Computed values

At the DFT (r2SCAN) level, In2Ga3AlP6 (Cm) (at 6 GPa) shows an a-axis lattice constant of 19.17 Å, a lattice parameter b of 3.550 Å, a unit cell dimension c of 6.872 Å, a D_calc of 4.752 g/cm³, a nearest-neighbor distance averaged over all atoms of 2.368 Å and a shortest bond length from Al to its first coordination sphere of 2.353 Å.

At the DFT (r2SCAN) level, MgSiO₃ (Cm, No. 8) (at a pressure of 10 GPa) shows an a-axis lattice constant of 11.59 Å, a lattice parameter b of 2.774 Å, a unit cell dimension c of 5.929 Å, a D_calc of 3.646 g/cm³, a nearest-neighbor distance averaged over all atoms of 1.721 Å and a shortest bond length from Si to its first coordination sphere of 1.606 Å. As measured, MgSiO3 (enstatite (orthorhombic pyroxene), Pbca) at ambient pressure has a density of 3.198 g/cm³ (single crystal, 298 K).

According to PBE+U, Re₂VBa₄O₁₂ (R3̄m, No. 166) has an a-axis lattice constant of 5.757 Å and a unit cell dimension c of 28.09 Å.

At the DFT (PBEsol) level, VMnO₂S₂ (Pm, No. 6) shows an a-axis lattice constant of 5.074 Å, a lattice parameter b of 2.964 Å, a unit cell dimension c of 5.110 Å, a D_calc of 4.365 g/cm³, a nearest-neighbor distance averaged over all atoms of 1.986 Å and a conventional unit cell angle β of 90.91 °.

According to DFT (PBEsol), In₃Sc₂YN₆ (P4mm, No. 99) (P4mm chemical order, 40% hetero-pairs) has an a-axis lattice constant of 3.287 Å, a unit cell dimension c of 13.83 Å, a D_calc of 6.753 g/cm³ and a nearest-neighbor distance averaged over all atoms of 2.262 Å.

According to DFT (PBE), MnCdS₂ (Cm, No. 8) (+2.4% uniaxial deformation along [100]) has an a-axis lattice constant of 7.135 Å, a lattice parameter b of 4.032 Å, a unit cell dimension c of 7.055 Å, a D_calc of 4.044 g/cm³, a nearest-neighbor distance averaged over all atoms of 2.443 Å and a shortest bond length from Cd to its first coordination sphere of 2.543 Å.

According to DFT (PBEsol), SnGe3O8 (Cmmm) (-1.2% uniaxial strain along [010]) has an a-axis lattice constant of 6.336 Å, a lattice parameter b of 6.352 Å, a unit cell dimension c of 5.978 Å, a D_calc of 6.414 g/cm³, a nearest-neighbor distance averaged over all atoms of 1.912 Å and a shortest bond length from Ge to its first coordination sphere of 1.892 Å.

According to DFT (PBEsol), HgNdMgNa (F4̄3m, No. 216) (remark: not the ground state) has an a-axis lattice constant of 7.474 Å, a D_calc of 6.238 g/cm³, a nearest-neighbor distance averaged over all atoms of 3.236 Å, a shortest bond length from Nd to its first coordination sphere of 3.236 Å and a longest Nd–X distance (X = first-shell neighbor) of 3.236 Å.

According to DFT (PBEsol), Pt2GeSi (Pmc21) (-1.6% uniaxial strain along [100]) has an a-axis lattice constant of 3.594 Å, a lattice parameter b of 6.066 Å, a unit cell dimension c of 5.697 Å, a D_calc of 13.13 g/cm³, a nearest-neighbor distance averaged over all atoms of 2.442 Å and a shortest bond length from Pt to its first coordination sphere of 2.407 Å.

According to DFT (PBE), FeNiTi2O6 (R3) (+2% biaxial strain in the (0001) plane) has an a-axis lattice constant of 5.193 Å, a unit cell dimension c of 13.64 Å, a D_calc of 4.789 g/cm³, a nearest-neighbor distance averaged over all atoms of 1.946 Å, a shortest bond length from Ni to its first coordination sphere of 2.089 Å and a longest Ni–X distance (X = first-shell neighbor) of 2.139 Å.

According to DFT (r2SCAN), MoNbGe₂Si₂ (F222, No. 22) has an a-axis lattice constant of 4.786 Å, a lattice parameter b of 8.629 Å, a unit cell dimension c of 8.673 Å, a D_calc of 7.237 g/cm³, a nearest-neighbor distance averaged over all atoms of 2.558 Å and a shortest bond length from Si to its first coordination sphere of 2.535 Å.

According to DFT (PBEsol), Rb₂TeCl₆ (Fm3̄m, No. 225) (at a pressure of 1 GPa) has an a-axis lattice constant of 9.977 Å, a D_calc of 3.420 g/cm³, a nearest-neighbor distance averaged over all atoms of 2.747 Å and an average distance from the Rb site to its 12 nearest neighbors of 3.527 Å. Measurements on Rb2TeCl6 (Fm-3m) at ambient pressure find a density of 3.146 g/cm³. Measurements on Rb2TeCl6 (K2PtCl6 type, Fm-3m) at ambient pressure find a = 10.257 Å (298 K, X-ray powder diffraction).

According to DFT (PBEsol), NbTaC (P3m1, No. 156) (+2% uniaxial deformation along [11̄00]) has an a-axis lattice constant of 3.143 Å, a unit cell dimension c of 4.915 Å, a D_calc of 11.44 g/cm³, a nearest-neighbor distance averaged over all atoms of 2.177 Å, a shortest bond length from C to its first coordination sphere of 2.175 Å and a longest C–X distance (X = first-shell neighbor) of 2.204 Å.

At the DFT (PBEsol) level, Ga₂NP (Pm, No. 6) shows an a-axis lattice constant of 6.072 Å, a lattice parameter b of 3.505 Å, a unit cell dimension c of 11.59 Å, a D_calc of 4.963 g/cm³, a nearest-neighbor distance averaged over all atoms of 2.076 Å and a conventional unit cell angle β of 90.18 °.

At the DFT (PBE) level, BiNbLi₂O₆ (R3̄, No. 148) (biaxially strained by +1.5% in the (0001) plane) shows an a-axis lattice constant of 5.346 Å, a unit cell dimension c of 14.29 Å, a D_calc of 5.803 g/cm³, a nearest-neighbor distance averaged over all atoms of 2.006 Å, a shortest bond length from O to its first coordination sphere of 1.988 Å and a longest O–X distance (X = first-shell neighbor) of 2.149 Å.

At the DFT (PBE) level, cubic Laves phase Co₂Hf shows an a-axis lattice constant of 6.893 Å, a D_calc of 12.02 g/cm³, a nearest-neighbor distance averaged over all atoms of 2.577 Å, a shortest bond length from Hf to its first coordination sphere of 2.858 Å and a longest Hf–X distance (X = first-shell neighbor) of 2.985 Å. As measured, it has a = 6.918 Å (C15 Cu2Mg type).

At the DFT (PBE) level, Co₂CaGe₂ (I4/mmm, No. 139) shows an a-axis lattice constant of 3.966 Å, a unit cell dimension c of 10.35 Å, a D_calc of 6.187 g/cm³ and a nearest-neighbor distance averaged over all atoms of 2.489 Å. In the lab, it shows a = 4, c = 10.33 Å.

According to DFT (r2SCAN), TaGe₂Sb (R3m, No. 160) (biaxially strained by +1% in the (0001) plane) has an a-axis lattice constant of 3.764 Å, a unit cell dimension c of 20.60 Å, a D_calc of 8.831 g/cm³, a nearest-neighbor distance averaged over all atoms of 2.656 Å, a shortest bond length from Ge to its first coordination sphere of 2.566 Å and a longest Ge–X distance (X = first-shell neighbor) of 2.661 Å.

At the DFT (PBEsol) level, a two-dimensional (2D) nanosheet of WSSe shows an a-axis lattice constant of 3.208 Å, a nearest-neighbor distance averaged over all atoms of 2.443 Å, a vertical distance between the top and bottom atoms of 3.243 Å, a shortest bond length from S to its first coordination sphere of 2.405 Å and a longest S–X distance (X = first-shell neighbor) of 2.405 Å.

At the rev-vdW-DF2 level, Ge₂As₂Te₅ (P3̄m1, No. 164) shows an a-axis lattice constant of 4.149 Å, a unit cell dimension c of 16.68 Å, a D_calc of 6.232 g/cm³, a nearest-neighbor distance averaged over all atoms of 2.915 Å, a shortest bond length from Te to its first coordination sphere of 2.857 Å and a longest Te–X distance (X = first-shell neighbor) of 3.028 Å. Experimentally, it has a = 4.084, c = 17.01 Å (trigonal) and a density of 6.3 g/cm³ (trigonal, X-ray density).

According to DFT (r2SCAN), K3Sb (P63/mmc) (at 3 GPa) has an a-axis lattice constant of 5.779 Å, a unit cell dimension c of 10.13 Å, a D_calc of 2.709 g/cm³, a nearest-neighbor distance averaged over all atoms of 3.333 Å, a shortest bond length from Sb to its first coordination sphere of 3.336 Å and a longest Sb–X distance (X = first-shell neighbor) of 3.729 Å. In experiments on K3Sb (Na3As type, P63/mmc) at ambient pressure, a = 6.037, c = 10.717 Å. In experiments on K3Sb (hexagonal, P63/mmc) at ambient pressure, the density is 2.36 g/cm³ (X-ray density).

According to DFT-LDA, AgSb2Au (Cmmm) (at 1.5 GPa) has an a-axis lattice constant of 3.061 Å, a lattice parameter b of 5.591 Å, a unit cell dimension c of 9.890 Å, a D_calc of 10.76 g/cm³, a nearest-neighbor distance averaged over all atoms of 2.901 Å and a shortest bond length from Sb to its first coordination sphere of 2.894 Å.

According to DFT (PBEsol), Al₃GaP₃As (R3m, No. 160) (+2% uniaxial deformation along [0001]) has an a-axis lattice constant of 3.883 Å, a unit cell dimension c of 38.99 Å, a D_calc of 3.116 g/cm³, a nearest-neighbor distance averaged over all atoms of 2.389 Å, a shortest bond length from P to its first coordination sphere of 2.381 Å and a longest P–X distance (X = first-shell neighbor) of 2.395 Å.

At the DFT (PBE) level, Al₂Ti₃La₃C₂ (P4mm, No. 99) shows an a-axis lattice constant of 4.527 Å, a unit cell dimension c of 9.955 Å, a D_calc of 5.196 g/cm³ and a nearest-neighbor distance averaged over all atoms of 2.364 Å.

At the DFT-LDA level, θ-Ga₂Cu shows an a-axis lattice constant of 2.789 Å, a unit cell dimension c of 5.663 Å, a D_calc of 7.652 g/cm³, a nearest-neighbor distance averaged over all atoms of 2.487 Å, a shortest bond length from Ga to its first coordination sphere of 2.460 Å and a longest Ga–X distance (X = first-shell neighbor) of 2.789 Å. Experiment gives Ga2Cu (P4/mmm) a = 2.83, c = 5.84 Å (tetragonal, 3-atom cell).

At the DFT (PBE) level, Al₃In₃Au₂Co₂ (Pm, No. 6) (biaxially strained by -2.4% in the (001) plane) shows an a-axis lattice constant of 5.242 Å, a lattice parameter b of 4.219 Å, a unit cell dimension c of 8.019 Å, a D_calc of 8.776 g/cm³, a nearest-neighbor distance averaged over all atoms of 2.540 Å and a shortest bond length from Al to its first coordination sphere of 2.412 Å.

At the DFT (PBEsol) level, B₂CS (R3m, No. 160) (biaxially strained by +2.4% in the (112̄0) plane) shows an a-axis lattice constant of 2.938 Å, a unit cell dimension c of 15.17 Å, a D_calc of 2.931 g/cm³, a nearest-neighbor distance averaged over all atoms of 1.692 Å, a shortest bond length from C to its first coordination sphere of 1.587 Å and a longest C–X distance (X = first-shell neighbor) of 1.736 Å.

According to DFT (PBE), Pt₃NiSi₄ (Pm, No. 6) (biaxially strained by +2.4% in the (001) plane) has an a-axis lattice constant of 5.635 Å, a lattice parameter b of 3.657 Å, a unit cell dimension c of 5.806 Å, a D_calc of 10.50 g/cm³, a nearest-neighbor distance averaged over all atoms of 2.395 Å and a shortest bond length from Ni to its first coordination sphere of 2.370 Å.

At the DFT (r2SCAN) level, AlGa₄P₅ (R3m, No. 160) shows an a-axis lattice constant of 3.857 Å, a unit cell dimension c of 47.22 Å, a D_calc of 3.773 g/cm³, a nearest-neighbor distance averaged over all atoms of 2.360 Å, a shortest bond length from Al to its first coordination sphere of 2.361 Å and a longest Al–X distance (X = first-shell neighbor) of 2.365 Å.

According to PBE+U, Mn₃Nd₂Sb₃O₁₄ (C2/m, No. 12) has an a-axis lattice constant of 12.46 Å, a lattice parameter b of 7.446 Å, a unit cell dimension c of 7.355 Å and a conventional unit cell angle β of 124.2 °.

According to DFT (r2SCAN), K₂TeOF₄ (Cmcm, No. 63) (at a pressure of 3 GPa) has an a-axis lattice constant of 6.122 Å, a lattice parameter b of 12.71 Å, a unit cell dimension c of 6.484 Å, a D_calc of 3.919 g/cm³, a nearest-neighbor distance averaged over all atoms of 2.148 Å and a shortest bond length from Te to its first coordination sphere of 1.789 Å. Experiment gives K2TeOF4 (Cmcm) a = 6.3, b = 13.989, c = 6.517 Å (diffraction, on the paper's own axes).

At the DFT (PBE) level, Y2GeSiO7 (Cm) (-0.75% uniaxial strain along [001]) shows an a-axis lattice constant of 6.994 Å, a lattice parameter b of 9.180 Å, a unit cell dimension c of 4.857 Å, a D_calc of 4.255 g/cm³, a nearest-neighbor distance averaged over all atoms of 1.795 Å and a shortest bond length from Si to its first coordination sphere of 1.645 Å.